Simulation summary

| Crystal | Symmetry | Case | Method | Remark | Result | observed |
|---|---|---|---|---|---|---|
| 2H-SiC | P63mc | started as wurtzite | MEAM (force field) | - | energy relative to the Cm structure -156.0 meV/atom | - |
| NbPO5 | P4/nmm | -3% biaxial strain in the (001) plane, other dimensions held | HSE06@PBE | - | calculated smallest direct gap 5.736 eV | - |
| Fe5Co3Pd2 | No. 123 | - | PBEsol | - | magnetic moment 1.99 μB per atom | - |
| WCrO6 | No. 129 | - | PBEsol | - | formation energy -1.80 eV per atom | - |
| tungsten trisulphide | No. 74 | +1% biaxial strain in the (010) plane | PET-OMat-S (machine-learned potential) | - | energy relative to the unstrained cell 2.694 meV/atom; mean in-plane stress, positive in tension 2.057 GPa | - |
| BST 50/50 | No. 123 | +1% uniaxial strain along [001] | PBE0 | - | calculated smallest direct gap 4.207 eV | BaSrTi2O6 (alloy, Pm-3m): smallest direct gap 3.96 eV (film, optical transmittance) |
| P | Cmce | +0.5% biaxial strain in the (010) plane | LDA | - | calculated band gap 0.00 eV | unstrained P (black phosphorus, Cmce): band gap 0.3 eV (bulk) |
| ScB2N3 | No. 8 | +1% biaxial strain in the (001) plane | SevenNet-0 (machine-learned potential) | - | energy relative to the unstrained cell 1.733 meV/atom; mean in-plane stress, positive in tension 3.194 GPa | - |
| SnGeSe2 | Pmc21 | - | PBE | - | hole mass (harmonic mean over directions) 0.348 m_e | - |
| CsRbSnClI5 | Imm2 | - | PET-MAD-S 1.6 (machine-learned potential) | - | volume 42.5 Å³ per atom | - |
| ZnSn3O4 | - | freestanding sheet | HSE06@PBE | - | calculated band gap 3.45 eV | - |
| Mg4TeSe3 | P-43m | - | PBEsol | without LO-TO splitting | highest zone-center phonon 312 cm⁻¹ | - |
| trilithium arsenide | No. 225 | - | PBE | - | lowest optical phonon at the zone centre (negative if imaginary) 180.2 cm⁻¹ | - |
| Cs3Sr | No. 221 | - | r2SCAN | - | elastic constant C44 2.39 GPa; Poisson's ratio (Hill average) 0.323 | - |
| TiPd2Mg | No. 123 | on the lattice of TiPd2Zn | PBEsol | - | mean distance to the nearest neighbour 2.666 Å; mean distance from the Mg site to its 10 nearest neighbours 2.716 Å | - |
| anticotunnite rubidium sulphide | - | - | HSE06@PBE | - | calculated band gap 3.12 eV | - |
| Mn2Sn4O9F2 | No. 12 | - | PBE+U | - | formation energy -2.04 eV per atom | - |
| TaNb2V2N5 | No. 160 | - | PBE | - | formation energy -0.94 eV per atom | - |
| Li6In5Al | No. 156 | - | PBE | - | formation energy -0.25 eV per atom | - |
| Al6PAs2Sb3 | No. 6 | - | PBEsol | - | mean distance from the Al site to its 4 nearest neighbours 2.549 Å | - |
| Co3PdCu2 | No. 156 | - | MACE-MPA-0 (machine-learned potential) | - | volume 12.2 Å³ per atom | - |
| chalcopyrite zinc tin diarsenide | - | at 6 GPa | revPBE | without LO-TO splitting | highest zone-center phonon 271 cm⁻¹ | - |
| SiO2 | P6222 | - | MS2 | - | volume 13.7 Å³ per atom | volume 13.23 Å³/atom (diffraction) |
| LiSi2 | No. 140 | - | PET-OMat-S (machine-learned potential) | - | formation energy 0.29 eV per atom | - |